First-principles data

Within DFT-r2SCAN, InPO4 (space group Imma) is found to have a mean atomic volume of 14.0 Å³ per atom. As measured, InPO4 (Cmcm) has a volume of 11.75 Å³/atom (diffraction).
Within DFT-r2SCAN, lutetium pyrogermanate (space group C2/m, No. 12) is found to have an incompressibility of 142 GPa.
Within DFT-r2SCAN, a (11$\bar{2}$8) slab of RhY$_2$As$_2$ (space group P6$_3$/mmc, No. 194) is found to have a surface formation energy of 1.10 J/m2.
W$_8$Se$_{11}$S$_{14}$ (space group P$\bar{3}$, No. 147) was studied in r2SCAN+rVV10, where its incompressibility equals 43 GPa.
Within DFT-r2SCAN, USc$_6$O$_{12}$ (space group R$\bar{3}$, No. 148) (elements: metals) is found to have an E$_{form}$ of the lowest-energy stoichiometric antisite pair of 1.29 eV.
Within r2SCAN+rVV10, Yb$_4$LiNaRb$_2$I$_{12}$ (space group C2/m, No. 12) is found to have a formation energy from the elements of -1.65 eV atom⁻¹.
CuCoFe$_4$As$_4$ (space group I$\bar{4}$, No. 82) was studied in DFT-r2SCAN, where its largest local moment equals 2.83 Bohr magnetons, its volume magnetization μ$_{0M}$ equals 0.96 T, its magnitude of the spin polarisation P at the Fermi energy equals 57 % and its lowest energy among non-FM spin configurations, referenced to FM equals 18 meV per magnetic atom.
Ca$_{16}$NaCs$_{15}$I$_{16}$Br$_{32}$ (space group Cm, No. 8) (nonmagnetic calculation) was studied in r2SCAN0, where its density ρ equals 3.82 g/cm³.